1. Rh3V2Mg [P4/mmm, #123]: r²SCAN+rVV10 volume 13.8 Å³/atom
2. Al3NP2 [P-4m2]: r²SCANh volume 16.4 Å³/atom
3. Ge [Ia-3]: Tersoff (force field) volume 21.0 Å³/atom; vs observed: Ge (Fd-3m): volume = 22.63 Å³/atom (diffraction)
4. Sn4S5 [I4/m, #87], -1.2% biaxial strain in the (110) plane: r2SCAN volume 24.2 Å³/atom
5. ZrCu2P2 [P-3m1, #164]: WC volume 15.1 Å³/atom
6. Fe2CrCSn [P4/mmm, #123], -1.5% uniaxial strain along [001]: PBEsol volume 11.3 Å³/atom
7. ZnCdMg4O6 [C2/m, #12]: SevenNet-0+D3(BJ) (machine-learned potential) volume 10.1 Å³/atom
8. BiCd2NaKAs [Imm2, #44]: PET-OMat-S (machine-learned potential) volume 30.6 Å³/atom